Ti2PtNiSi2 [Pmn21], neutral Pt vacancy, 24-atom supercell / DFT (PBEsol) / mean density of states in a window of roughly ±0.4 eV centred on E_F: 0.588 states/eV per atom
ReWS4 [Pm], freestanding sheet, 2L / PBE+D3(BJ) / work function Φ: 4.26 eV
GeS, Sb substituting for Ge in a sheet, Sb doping level: 12.5% / HSE03 (remark: doubtful) / net spin magnetic moment per cell: 0.500 μB / highest spin moment of any atom: 0.099 μB
rhombohedral MoS2, freestanding sheet, 2L / DFT (LDA) / energy of cleavage: 0.38 J/m²
Rb2SbCl6 [Fm-3m] / DFT (r2SCAN) / V/N: 29.6 Å^3/atom [measured: volume 28.96 Å³/atom (293 K, diffraction)]
B2NP [Cm] / DFT (PBEsol) / lattice parameter a: 15.03 Å / unit cell dimension b: 2.869 Å / c lattice constant: 4.776 Å
Al2O3 [R3m], Zn substituting for Al (6-fold site), 1 of 14 replaced / DFT (r2SCAN) / substitution energy: 5.66 eV
Al3P2As [Pmn21] / DFT (PBE) / low-frequency dielectric constant: 10.8
BiSbSeTe2 [R3m], freestanding sheet, 1 monolayer / PET-OMAD-S+D3(BJ) (machine-learned potential) / energy of cleavage: 0.70 J/m²
L10 TiGa [P4/mmm] / PW91 / mean density of states in a window of roughly ±0.2 eV centred on E_F: 0.692 states/eV per atom / average v_F: 4.259 10⁵ m/s
TiRuO4(010) slab [Cmmm], film 6.7 angstroms in thickness / DFT (LDA) (remark: doubtful) / work function Φ: 6.15 eV
hcp Li(0001) slab [P63/mmc], film 10.2 angstroms in thickness / DFT (PBE) / ⟨d_NN⟩: 2.964 Å / separation of the film's two opposite outermost atomic planes: 7.291 Å / minimum distance between any two atoms: 2.964 Å
Au2Ag [Immm] / PET-OMat-S (machine-learned potential) / V/N: 17.9 Å^3/atom
ZrN(10-10) slab [P63/mmc], film 11.0 angstroms in thickness / DFT (PBE) (remark: doubtful: it includes the strain energy of another functional's geometry) / surface energy: 2.05 J/m²
WMoTeS3, sheet / hybrid DFT (HSE06) (remark: doubtful) / ionization potential: 6.06 eV
Ga5As3Sb2 [Cm], neutral Ga vacancy (site 5 of 5), 30-atom cell / DFT (r2SCAN) / average nearest-neighbor outward relaxation at the defect site: -0.328 Å / greatest distance moved by any host atom: 0.402 Å